DFT results

Nitrogen incorporated on the oxygen sublattice (N_{O}) in pyrite-type HAlO2 (1 in 16) was studied in PBE+D3, where its calculated widest gap near the Fermi level equals 3.726 eV and its calculated gap between filled and empty levels equals 1.361 eV.
In the lab, undoped SiO2 (amorphous, fused silica) shows a band gap of 9.0 eV (298 K). Sb substituting for Si in SiO2 (space group Fddd) (1 in 12) was studied in PBE, where its calculated widest gap near the Fermi level equals 3.601 eV and its calculated gap between filled and empty levels equals 0.732 eV.
Within HSE06@PBE, ordered Ga1.5Al1.5PN2 (space group Cm, monoclinic) is found to have a calculated widest gap near the Fermi level of 3.370 eV and a calculated gap between filled and empty levels of 3.370 eV.
ZnCd2SeTe2 (space group Imm2, orthorhombic) was studied in r²SCAN0, where its calculated widest gap near the Fermi level equals 2.617 eV and its calculated gap between filled and empty levels equals 2.617 eV.
Experimentally, Al1.5Ga0.5O3 (alloy, R-3c) has a band gap of 7.88 eV (film, XPS energy-loss onset). A neutral oxygen monovacancy (V_{O}) (site 2 of 6) in ordered Al1.5Ga0.5O3 (space group Cm, monoclinic) (40-atom cell) was studied in r²SCAN+D3(BJ)-ATM, where its calculated widest gap near the Fermi level equals 3.606 eV and its calculated gap between filled and empty levels equals 3.606 eV.
Within PBE, lithium hexafluoroarsenate (space group R-3, rhombohedral) is found to have a calculated widest gap near the Fermi level of 5.200 eV and a calculated gap between filled and empty levels of 5.200 eV.
In experiments on MgTiO3 (geikielite, R-3), the band gap is 3.7 eV. magnesium titanate (space group C2/m, monoclinic) was studied in TPSS, where its calculated widest gap near the Fermi level equals 2.897 eV and its calculated gap between filled and empty levels equals 2.897 eV.
A neutral S vacancy in CaSO4 (space group P6222) (36-atom cell) was studied in HSE06, where its calculated widest gap near the Fermi level equals 3.023 eV, its calculated gap between filled and empty levels equals 2.234 eV, its net spin moment of the cell equals 2 μB and its largest spin moment on one atom equals 0.845 μB.